DFT results

Formula & Space group & Method & Remark & Result & experiment \\
\hline
Cs2PbPdBr6 & Fm-3m & r2SCAN+rVV10 & - & largest atomic moment 0.94 μB; magnetisation 0.00 T & - \\
Co$_2$Ni$_2$Be & I4/mmm & DFT-r2SCAN & - & shear modulus 111 GPa; Young's modulus 282 GPa & - \\
RaPtI$_6$ & R$\bar{3}$ & DD-r2SCANH with spin-orbit coupling & - & calculated band gap 1.25 eV & - \\
Sc(BF$_4$)F$_2$ & I$\bar{4}$ & DFT-r2SCAN & - & energy of formation -3.58 eV per atom & - \\
Cs$_3$Ba$_6$Ge$_2$Cl$_7$ & P$\bar{3}$1m & DFT-r2SCAN & - & volume 38.9 Å³ per atom & - \\
Ba$_2$FeOsO$_6$ & Fm$\bar{3}$m & r2SCAN+U & - & density 7.86 g/cm³ & - \\
CoNiSi & Pnma & DFT-r2SCAN & - & bulk modulus 210 GPa & - \\
K$_2$NiI$_2$Br$_2$ & I4/mmm & r2SCAN linear response, Monte Carlo & - & Néel temperature by linear response 231 K & - \\
mercurous nitrite (HgNO$_2$) & P2$_1$/c & r2SCAN+rVV10 & - & density 6.38 g/cm³; energy above competing phases 147 meV/atom; cohesive energy 3.04 eV/atom & - \\
VOs & Pm$\bar{3}$m & DFT-r2SCAN & - & density 14.70 g/cm³; cohesive energy 6.72 eV/atom; states at Fermi level 0.77 per eV per atom & - \\
LuHf$_2$Ir$_3$Sn$_3$ & I$\bar{4}$m2 & DFT-r2SCAN & - & energy of formation -0.78 eV per atom & - \\
Os$_2$Rh$_2$Ir & R$\bar{3}$m & DFT-r2SCAN & - & shear modulus 200 GPa; Young's modulus 505 GPa & - \\
LiAlH4 & P-42c & DFT-r2SCAN & - & density 0.74 g/cm³; cohesive energy 2.58 eV/atom & LiAlH4 (P21/c): cohesive energy = 1472.7 kJ/mol (298 K); LiAlH4 (monoclinic, P21/c): density = 0.917 g/cm³ \\
Ti$_6$TlPbN & P4mm & DFT (LDA) & - & volume 15.4 Å³ per atom & - \\
MnPdF6 & P312 & r2SCAN+U & the magnetic order is undecided & largest atomic moment 2.54 μB; magnetisation 0.49 T; lead of parallel spins over the best other order 0.0 meV per magnetic atom & - \\
antiperovskite Mn3CuN & Pm-3m & DFT-PBE & - & net moment 0.00 μB per atom & - \\
KCo$_4$Se$_4$ & I4/mmm & DFT-r2SCAN & - & density 5.24 g/cm³; cohesive energy 3.75 eV/atom; states at Fermi level 0.33 per eV per atom & - \\
Ho$_5$O$_5$Br$_3$Cl$_2$ & P4/n & r2SCAN+rVV10 & - & shear modulus 17 GPa; Young's modulus 45 GPa & - \\
rhombohedral Bi2Se3 & R-3m & HSE06+D3 & - & calculated band gap 1.03 eV & band gap = 0.22 eV (rhombohedral tetradymite, 10 K, luminescence) \\
Cs$_3$AgI$_4$ & I$\bar{4}$3m & HSEsol & - & energy of formation -1.33 eV per atom & - \\
Cs$_4$PtCN$_2$ & Cm & DFT-r2SCAN & - & energy of formation -0.36 eV per atom & - \\
ScMgAu & P$\bar{6}$2m & DFT-r2SCAN & - & energy of formation -0.65 eV per atom & - \\
NbSiO$_4$ & I4$_1$/amd & DFT-PBE & - & volume 10.9 Å³ per atom & - \\
KCr5S8 & C2/m & DFT-r2SCAN & - & calculated least direct gap 1.37 eV & - \\
ScMgGa & P-62m & DFT-r2SCAN & - & largest atomic moment 0.22 μB; magnetisation 0.09 T; size of the spin polarisation at Fermi level 6 %; lead of parallel spins over the best other order 3 meV per magnetic atom & - \\
FeBe3 & P63/mmc & DFT-PBE & - & largest atomic moment 1.07 μB; magnetisation 0.00 T; size of the spin polarisation at Fermi level 0.0 %; lead of parallel spins over the best other order -15 meV per magnetic atom & - \\
Ba6PtTe8 & Fm-3m & r2SCAN+rVV10 & - & density 5.18 g/cm³; energy above competing phases 192 meV/atom; cohesive energy 4.22 eV/atom & - \\
CuTiSbTe2 & P-3m1 & r2SCAN+D4 & - & volume 25.0 Å³ per atom & - \\
YNi12 & I4/mmm & DFT-PBE & - & energy of formation -0.12 eV per atom & - \\
RbV2HSe2 & P4/mmm & DFT-r2SCAN & - & largest atomic moment 1.74 μB; magnetisation 0.00 T; lead of parallel spins over the best other order -367.8 meV per magnetic atom & - \\
barium sulfate (BaSO$_4$) & I4$_1$/amd & DFT-r2SCAN & - & density 3.99 g/cm³; energy above competing phases 93 meV/atom; cohesive energy 5.08 eV/atom & BaSO4 (Pnma): cohesive energy = 2929 kJ/mol (298 K, enthalpy of atomisation at 298.15 K); BaSO4 (rhombic, Pnma): density = 4.5 g/cm³ \\
EuGe & Cmcm & r2SCAN+rVV10 & - & largest atomic moment 6.82 μB; magnetisation 1.63 T; size of the spin polarisation at Fermi level 83 %; lead of parallel spins over the best other order 21 meV per magnetic atom & - \\